We ran HSE06 on silicon at the aluminum position (Si_Al) in intermetallic Y3RhIn2Al3 (#157) (1 in 9) and found that its substitution energy is 0.22 eV.
When LaCoPoO6 (#149) is calculated with PBEsol (remark: doubtful), the hole conductivity effective mass (directional harmonic mean) is 2.704 m_e.
We ran r2SCAN on the (110) surface of Zr2NbAu (P4/mmm) (9.7 Å film) and found that its average nearest-neighbor distance ⟨d_NN⟩ is 2.853 Å, its slab thickness between the outermost nuclei is 7.288 Å and its shortest interatomic distance d_min is 2.818 Å.
We ran HSE06 on the (10-11) surface of CaSnO3 (R-3) (9.1 Å film) and found that its electron affinity is 2.22 eV.
When a slab model of the (110) surface of cesium lithium iron chloride (Cs2LiFeCl6) (about 14 Å thick, with Br for the outermost Cl) is calculated with HSE06, the maximum spin magnetic moment on a single atom is 4.169 μ_B.
We ran r2SCAN on Pd substituting for Ag in Ag2O3 (Fdd2) (1 in 12) and found that its a is 10.51 Å, its b-axis lattice constant is 12.99 Å, its unit-cell parameter c is 3.622 Å, its mean dopant-site bond length (CN = 4) is 1.992 Å and its relative change in mean atomic volume is -1.169 %.
When neutral silicon on the nitrogen site (Si_N) (site 1 of 2) in Hf4SiN3 (#194) (64-atom cell) is calculated with r2SCAN, the average displacement of first-nearest-neighbor atoms away from the defect site is 0.135 Å and the max. displacement of host atoms is 0.175 Å.
When the (001) intermetallic NbRu6Al5 surface (#71) (12.7 Å film) is calculated with HSE06, the work function φ is 4.70 eV.
When zinc at the gallium position (Zn_Ga) (next to 1 As and 3 Sb) in Ga2AsSb (#31) (1 in 16) is calculated with HSE06, the calculated maximum bandgap in the neighbourhood of the Fermi energy is 0.401 eV and the calculated energy gap between occupied and unoccupied states is 0.000 eV. Measurements on undoped GaAs0.5Sb0.5 (alloy, F-43m) find a band gap of 0.81 eV.
When GdCu2Si2 (I4/mmm) is calculated with N12, the density of electronic states g(E) within roughly 0.2 eV on either side of the Fermi level is 0.353 states/eV per atom, the electron spin polarization in an energy window around E_F is -30.36 % and the maximum spin magnetic moment on a single atom is 6.686 μ_B. Experiment gives GdCu2Si2 (I4/mmm) an ordered moment of 7.2 μB (polycrystal, for Gd, 2 K, neutron powder diffraction).
When neutral hydrogen at an interstitial site (H_i) in SrZnB2O5 (#5) (27-atom cell) is calculated with r2SCAN, the max. displacement of host atoms is 1.311 Å.
We ran PBEsol on the (110) surface of SrSnO3 (Cmcm) (6.1 Å film) and found that its IP is 5.66 eV. When SrSnO3 (Pnma) is measured, the ionisation energy is 8.024 eV (film, 11 nm, in situ UPS).
We ran LDA on a neutral vacant nickel site (Va_Ni) (12-fold site) in Ni6BSi2 (#157) (27-atom cell, from the pure elements) (remark: doubtful: it includes the strain energy of another functional's geometry) and found that its formation energy is 1.91 eV.
When neutral interstitial iridium (Ir_i) in barium iridium rhodium boride (BaIrRhB2) (#119) (25-atom cell, from the pure elements) is calculated with HSE06 (remark: doubtful: it includes the strain energy of another functional's geometry), the formation energy is -0.01 eV.
When La3Au2 (Fmmm) is calculated with HSE06, the V/N is 29.9 A^3/atom.
When titanium at the indium position (Ti_In) in hexagonal YInO3 (#185) (1 in 6) is calculated with r2SCAN, the a is 6.265 Å, the unit-cell parameter c is 12.24 Å, the mean dopant-site bond length (CN = 5) is 1.924 Å and the relative change in mean atomic volume is -0.971 %.
When a neutral Rh-on-Ca antisite in Ca2Rh3AlSi4 (P-4m2) (30-atom cell) is calculated with WC, the density of electronic states g(E) within roughly 0.4 eV on either side of the Fermi level is 0.467 states/eV per atom.
When bismuth at the scandium position (Bi_Sc) in yttrium scandium oxide (YScO2) (#166) (1 in 7) is calculated with r2SCAN+rVV10 (remark: doubtful), the substitution energy is 1.06 eV.
We ran PET-MAD-S 1.6 (machine-learned potential) on a neutral vacant molybdenum site (Va_Mo) (site 2 of 2) in intermetallic Ta4WMo3 (#47) (32-atom cell, from the pure elements) and found that its formation energy is 2.89 eV.
We ran PBEsol on the (10-10) surface of Ti2Ge (P-62m) (6.0 Å film) and found that its work function φ is 4.11 eV.
When intermetallic NbMo7 (#166) is calculated with HSE06, the density of electronic states g(E) within roughly 0.4 eV on either side of the Fermi level is 0.404 states/eV per atom.
We ran rev-vdW-DF2 on Ta4NbIr5 (P4/mmm) (remark: doubtful: it includes the strain energy of another functional's geometry) and found that its ΔE_f is -0.59 eV atom⁻¹.
We ran r2SCAN+SOC on the (10-10) face of palladium tungsten phosphide (PdWP2) (#194) (11.8 Å film) and found that its density of electronic states g(E) within roughly 0.2 eV on either side of the Fermi level is 0.383 states/eV per atom.
We ran HSE06 on the (101) intermetallic Sr2Cu surface (#139) (11.0 Å film) and found that its work function φ is 2.60 eV.
We ran PBEsol on the (110) intermetallic RuCoGa2 surface (#225) (10.3 Å film) and found that its surface energy σ is 1.95 J m⁻².
We ran r2SCAN on neutral neon at an interstitial site (Ne_i) in potassium yttrium chloride (K3YCl6) (#148) (30-atom cell) (remark: doubtful: the cell, or its vacuum, may be too small for this result) and found that its max. displacement of host atoms is 0.820 Å.
We ran r2SCAN0 on a neutral vacant lithium site (Va_Li) (9-fold site) in Li14P2N6O3 (#147) (25-atom cell) and found that its calculated maximum bandgap in the neighbourhood of the Fermi energy is 4.690 eV, its calculated energy gap between occupied and unoccupied states is 0.000 eV, its total spin moment m_s of the cell is 1 μ_B and its maximum spin magnetic moment on a single atom is 0.224 μ_B.
When titanium niobium tungsten nitride (Ti3Nb2W2N7) (#156) is calculated with TM, the density of electronic states g(E) within roughly 0.4 eV on either side of the Fermi level is 0.370 states/eV per atom.
When neutral tantalum on the lanthanum site (Ta_La) in strontium lanthanum tantalum oxide (Sr2LaTaO6) (#14) (40-atom cell) is calculated with HSE06 (remark: doubtful: the moment doesn't fit the electron count, so bands are partly filled on this k-mesh), the calculated maximum bandgap in the neighbourhood of the Fermi energy is 3.599 eV, the calculated energy gap between occupied and unoccupied states is 0.000 eV, the total spin moment m_s of the cell is 1.5 μ_B and the maximum spin magnetic moment on a single atom is 0.519 μ_B.
We ran MACE-MPA-0 (machine-learned potential) on the (10-10) surface of PdNiSn (P-62m) (12.2 Å film) and found that its surface energy σ is 1.26 J m⁻².
When neutral gallium on the antimony site (Ga_Sb) in yttrium gallium antimonide (Y6GaSb2) (#157) (27-atom cell, from the pure elements) is calculated with optB86b-vdW (remark: doubtful: it includes the strain energy of another functional's geometry), the formation energy is 1.36 eV.
When a neutral Ni vacancy (next to 4 Fe, 4 Mn and 4 Ni) in MnFe3Ni4 (P2/m) (32-atom cell, from the pure elements) is calculated with vdW-DF-cx (remark: doubtful: it includes the strain energy of another functional's geometry), the formation energy is 2.24 eV.